K2CuCl4 [P4/mmm] / WC (remark: not the ground state) / magnetic moment 0.1 μB/atom
MnFeSe2 [P-3m1], -0.8% axial strain in the [0001] direction / optB88-vdW / magnetic moment 1.2 μB/atom
Pb2ZrRuO6 [P4/mmm] / hybrid DFT (HSE06) / magnetic moment 0.2 μB/atom
Mn2Fe3Ni7 [Fmmm], +0.5% biaxial strain in the (001) plane / DFT (PBEsol) / magnetic moment 1.5 μB/atom
IrCo2Ni [P4/mmm], pressurized to 8 GPa / DFT (PBEsol) / magnetic moment 1.0 μB/atom
Li3Co3OF7 [Cm] / PBE+U / magnetic moment 0.2 μB/atom
Cu2MnSnTe4 [I-42m] / DFT (PBE) / magnetic moment 0.6 μB/atom
NiVAs2 [Pmn21], +1.6% axial strain in the [100] direction / WC / magnetic moment 0.2 μB/atom
CoTi [P-3m1] / DFT (PBE) / magnetic moment 0.7 μB/atom
Li2CuO2 [Imm2] / DFT-LDA (remark: doubtful) / magnetic moment 0.2 μB/atom [measured: Li2CuO2 (Immm): saturation moment per atom 0.198 μB (single crystal, in a saturating field, 1.45 K, pulsed-field magnetization to 60 T)]
orthorhombic lanthanum manganese oxide / DFT (r2SCAN) / magnetic moment 0.8 μB/atom
CdCl2-type cobalt dichloride [R-3m], uniaxial strain ∥ [11-20]: +1.6%, transverse dimensions constant / PBE+rVV10L / magnetic moment 1.0 μB/atom